[LAK] Re3Fe3Pd2 in Amm2, #38: density of states within about 0.2 eV of the Fermi energy = 0.756 states/eV per atom, degree of spin polarisation around E_F = -18.33 %, maximum site-projected spin moment = 2.825 Bohr magnetons
[PBE+D3(BJ)] GaAlN2 in R3m, #160: computed direct band gap = 2.652 eV
[SevenNet-0 (machine-learned potential)] Cu2In2SnSb in P-4m2, #115, under biaxial strain of +4.5% in the (001) plane: mean atomic volume = 23.7 Å^3/atom
[DFT (PBE)] Co3NiSi8 in Cmmm, #65: lattice parameter along the a axis = 7.584 Å, length of lattice vector b = 10.75 Å, cell length c = 3.796 Å, D_calc = 4.939 g/cc, mean nearest-neighbour (NN) spacing = 2.313 Å, distance from cobalt to the closest atom in its first coordination shell = 2.307 Å
[PET-OMat-S (machine-learned potential)] PbSi4C5 in P3m1, #156: ΔH_f = 0.25 eV per atom
[DFT (PBE)] chalcopyrite ZnSnP2 in I-42d, #122: electron band mass = 0.06 m_e
[DFT (PBEsol)] Li2Zn3Te4 in P-43m, #215, under biaxial strain of -0.8% in the (111) plane: strain energy = 0.806 meV/atom, average in-plane stress (tensile positive) = -0.594 GPa
[DFT (PBE)] SiPSe3 in P2_1/c, #14: directional harmonic mean hole mass ⟨1/m_h*⟩⁻¹ = 1.485 m_e
[PBE+U] Ag4CoO3 in Cc, #9: lattice parameter along the a axis = 10.92 Å, length of lattice vector b = 5.757 Å, cell length c = 8.514 Å, β (conventional cell) = 115.9 °
[vdW-DF-cx] InGaSe2 in R3m, #160: computed band gap E_g = 0.31 eV
[GFN1-xTB (tight binding)] Ag: mean atomic volume = 18.9 Å^3/atom; vs measured: volume = 17.06 Å³/atom (diffraction)
[PBE+U] GdPb2Sn3 in P-42_1m, #113: maximum site-projected spin moment = 7.050 Bohr magnetons